crystal, space group, case, functional, remark, result, experiment
ZrRhSb, F-43m, "biaxial ε∥ = +0.5%, (110) plane", PBEsol+DMFT, -, largest lasting moment of a d shell in the paramagnet 0.000 μB; largest instantaneous moment of a d shell 1.172 μB, -
BaGa2H6, R3m, -, PET-MAD-S 1.6+D3(BJ) (machine-learned potential), without LO-TO splitting, highest zone-center phonon frequency 1847 cm⁻¹, -
LiSO3F, C2/m, -, r²SCAN, -, calculated smallest direct gap 6.881 eV, -
Sr3LaFe4C4, I4mm, constrained to the Ca3LaFe4C4 lattice, PBEsol+SOC, -, calculated band gap 0.0 eV, -
BeCdSeTe, Pmm2, -, PET-OMAD-S (machine-learned potential), -, volume 25 Å³ per atom, -
ScZrRuPt, F-43m, "biaxial ε∥ = +2%, (001) plane", HSE06, -, volume 17 Å³ per atom, -
Co3Ga2Ge, Cmmm, "+2.4% shear, axes [100] and [001]", PBEsol, without LO-TO splitting, highest zone-center phonon frequency 270 cm⁻¹, -
AgCuAu2, Pmm2, -, PBEsol, -, volume 16 Å³ per atom, -
Ta5NbN6, I4/mmm, -, PET-OMAD-S (machine-learned potential), doubtful: the cell and its end members may not have kept one structure, energy of mixing from NbN and TaN in the Pm-3m structure -1.515 meV/atom, -
Al3B3As4Sb2, P3m1, +1.5% biaxial strain in the (0001) plane, SG4, without LO-TO splitting, highest zone-center phonon frequency 609 cm⁻¹, -
HgTe, P4_2/mnm, "biaxial ε∥ = +1.5%, (001) plane", PBEsol, -, volume 37 Å³ per atom, unstrained HgTe (F-43m): volume = 34.01 Å³/atom (diffraction)
BaAgSi3, I4mm, -, SevenNet-0 (machine-learned potential), -, volume 21 Å³ per atom, -